DFT results

AlGaMg3O6 (R3m, #160) | r2SCAN+rVV10 | computed lowest direct band-gap energy E_dir: 3.804 eV
ordered AlP0.25As0.75 (P3m1, #156) | TPSS | computed lowest direct band-gap energy E_dir: 1.955 eV
PdPtRb4F12 (R-3m, #166), -2.4% biaxial strain in the (0001) plane | hybrid DFT (HSE06) | computed lowest direct band-gap energy E_dir: 3.556 eV
ordered Hf0.5Zr0.5S2 (P-3m1, #164) | HSE06@PBE | computed lowest direct band-gap energy E_dir: 2.595 eV
AlB3N4 (C2/m, #12), at 4 GPa | GFN1-xTB (tight binding) | computed lowest direct band-gap energy E_dir: 1.357 eV
ordered Sn0.25Ge0.25Si0.5O2 (Pm, #6), at 5 GPa | revPBE+D3(BJ) | computed lowest direct band-gap energy E_dir: 2.303 eV
In2AlP2Sb (Imm2), -0.75% biaxial strain in the (100) plane | HSE06@PBE | computed lowest direct band-gap energy E_dir: 1.081 eV
Ge2Sc2Te5 (P-3m1), +2% biaxial strain in the (0001) plane | hybrid DFT (HSE06) | computed lowest direct band-gap energy E_dir: 1.031 eV
ordered In0.5Al0.5Sb (P-4m2, #115), on the lattice of GaAlSb2 | revPBE+D3(BJ) | computed lowest direct band-gap energy E_dir: 1.286 eV
CsLaNb2O7 (P4/mmm) | HSE06@PBE | computed lowest direct band-gap energy E_dir: 3.805 eV
Al3P2As (P3m1, #156), +1.6% biaxial strain in the (0001) plane | revPBE+D3(BJ) | computed lowest direct band-gap energy E_dir: 2.398 eV
ordered PtS0.5Se1.5, freestanding sheet, -1% biaxial strain in its plane | PW91 | computed lowest direct band-gap energy E_dir: 1.640 eV
lithium arsenide (Fm-3m, #225) | GW (G0W0@PBE) | computed lowest direct band-gap energy E_dir: 3.307 eV
Y3AlO6 (Cm) | DFT (r2SCAN) | computed lowest direct band-gap energy E_dir: 4.068 eV
Tl4TiSnF12 (P-3m1) | HSEsol | computed lowest direct band-gap energy E_dir: 4.915 eV
matlockite-type bismuth oxybromide, +1.5% uniaxial strain along [100], other dimensions held | r2SCAN+D4 | computed lowest direct band-gap energy E_dir: 2.691 eV [measured: unstrained BiOBr (P4/nmm): smallest direct gap = 3.0 eV (293 K, optical absorption)]
GeSi2O6 (C2) | hybrid DFT (HSE06) | computed lowest direct band-gap energy E_dir: 6.695 eV
gallium niobate (P21/c, #14), on the lattice of AlNbO4 | DFT (PBEsol) | computed lowest direct band-gap energy E_dir: 2.264 eV
PtHfSe4 (C2/m, #12), +1% biaxial strain in the (100) plane | HSEsol | computed lowest direct band-gap energy E_dir: 1.161 eV
ZrAl6SrO12 (C2, #5) | HSE06@PBE | computed lowest direct band-gap energy E_dir: 5.403 eV
ZnPbCs2Br6 (P4/mmm, #123), at 1.5 GPa | DFT (PBE) | computed lowest direct band-gap energy E_dir: 1.957 eV
calcium selenate (Cmcm, #63) | DFT (r2SCAN) | computed lowest direct band-gap energy E_dir: 5.063 eV
MgSr2BaGe2O8 (P-3m1, #164), -4.5% biaxial strain in the (0001) plane, other dimensions held | GLLB-SC | computed lowest direct band-gap energy E_dir: 7.020 eV
w-boron arsenide, +2.4% biaxial strain in the (0001) plane | GW (G0W0@PBE) | computed lowest direct band-gap energy E_dir: 2.154 eV [measured: unstrained BAs (zinc blende, F-43m): smallest direct gap = 4.12 eV (300 K, spectroscopic ellipsometry)]
Hf2ScKO6 (Amm2, #38) | HSE03 | computed lowest direct band-gap energy E_dir: 5.205 eV
AlGaO3 (Cm, #8) | PBE0@PBE | computed lowest direct band-gap energy E_dir: 5.630 eV [measured: AlGaO3 (alloy, R-3c): band gap = 6.45 eV (film, XPS energy-loss onset)]
Al3GaP4 (P-43m), +0.8% biaxial strain in the (111) plane | GW (G0W0@PBEsol) | computed lowest direct band-gap energy E_dir: 2.152 eV
CdZnSeTe (Pm), +2% biaxial strain in the (001) plane, other dimensions held | PBEsol+D3 | computed lowest direct band-gap energy E_dir: 0.504 eV
ilmenite-type manganese metastannate, +3% biaxial strain in the (0001) plane, other dimensions held | hybrid DFT (HSE06) (remark: doubtful: the step to a band edge, which was taken from another method's bands, may not hold here) | computed lowest direct band-gap energy E_dir: 2.076 eV
GeBi2Te4, freestanding sheet | PBEsol+SOC | computed lowest direct band-gap energy E_dir: 0.591 eV
WMoSeTe3 (P3m1), -2% biaxial strain in the (0001) plane | HSE06@PBE | computed lowest direct band-gap energy E_dir: 1.490 eV
AlBaBO3F2 (P-62c, #190) | PBEsol0 | computed lowest direct band-gap energy E_dir: 9.068 eV [measured: optical gap = 7.52 eV (UV absorption edge)]